Calculations on Ti4NbBi4 (space group I4/m) with DFT (r2SCAN) (remark: the magnetic order is undecided) yield a total magnetic moment per atom of 0.20 Bohr magnetons per atom. Calculations on PbMo2O5(SeO3)2 (space group #2) with hybrid DFT (HSE06) yield a total magnetic moment per atom of 0.00 Bohr magnetons per atom. Calculations on Bi2In3O8 (space group #6) with DFT (r2SCAN) yield a total magnetic moment per atom of 0.00 Bohr magnetons per atom. With DFT (r2SCAN), we obtain for gold(III) oxide (space group #43) a total magnetic moment per atom of 0.00 Bohr magnetons per atom. Calculations on Rb5YO4 (space group Pmmn) with DFT (r2SCAN) yield a total magnetic moment per atom of 0.00 Bohr magnetons per atom. Calculations on Si24OSe47 (space group #1) with rev-vdW-DF2 yield a total magnetic moment per atom of 0.00 Bohr magnetons per atom. With DFT (r2SCAN), we obtain for Gd3NiSi2 (space group #62) a total magnetic moment per atom of 3.72 Bohr magnetons per atom. As measured, it has a net moment of 3.6 μB/atom (by magnetisation measurements, on an annealed sample). Calculations on fergusonite erbium niobate with DFT (r2SCAN) (remark: 4f moments left out) yield a total magnetic moment per atom of 0.00 Bohr magnetons per atom. Calculations on HgCd2O3 (space group #166) with r2SCANh yield a total magnetic moment per atom of 0.00 Bohr magnetons per atom. With DFT (r2SCAN), we obtain for Nb36IrSi23 (space group #25) a total magnetic moment per atom of 0.00 Bohr magnetons per atom. Calculations on TiNb5C6 (space group #12) with DFT (r2SCAN) yield a total magnetic moment per atom of 0.00 Bohr magnetons per atom. With r2SCAN+rVV10, we obtain for CsNa5Bi2 (space group #71) a total magnetic moment per atom of 0.00 Bohr magnetons per atom.